According to DFT-PBEsol, MgPd2As in Pnma has a density of states within about 0.4 eV of the Fermi level of 0.327 states/eV per atom, a shear modulus (Hill average) of 37.91 GPa, a Young's modulus (Hill average) of 102.9 GPa, a Poisson's ratio (Hill average) of 0.357, a longitudinal speed of sound in a polycrystal of 4.637 km/s and a transverse speed of sound in a polycrystal of 2.187 km/s.
At the r2SCAN+D3(BJ) level, the N_S defect (site 2 of 6) in NbW3S6Te2 in P3m1 (substituted fraction x = 1/18) shows a density of states within about 0.4 eV of the Fermi level of 0.339 states/eV per atom.
At the DFT-HSE06 level, the Se_Sn^{×} defect in Sc4SnC2Se in P-6m2 (periodic cell with 32 atoms) shows a density of states within about 0.4 eV of the Fermi level of 0.145 states/eV per atom.
According to TM, hexagonal Mn3Sn has a density of states within about 0.4 eV of the Fermi level of 0.911 states/eV per atom, a spin polarisation near the Fermi level of -38.42 % and a largest spin moment on one atom of 3.396 μB. In the lab, it shows an ordered moment of 3 μB (hexagonal, AB-stacked breathing kagome, for Mn, neutron diffraction).
At the DFT (LDA) level, a neutral Sr interstitial in Sr4Bi2Sb in I-42d (28-atom cell) shows a density of states within about 0.4 eV of the Fermi level of 0.547 states/eV per atom.
According to TASK, the S_Se defect (5-fold site) in CaY6Se8 in Fm-3m (6.25% S substitution) (remark: doubtful) has a density of states within about 0.4 eV of the Fermi level of 0.287 states/eV per atom.
At the DFT (LDA) level, Ti9Fe2Au16 in C2/m (far configuration) shows a density of states within about 0.4 eV of the Fermi level of 0.487 states/eV per atom.
According to DFT (LDA), the SrPt2As2 (010) surface in P21/c (4.5 Å slab) has a density of states within about 0.4 eV of the Fermi level of 0.448 states/eV per atom.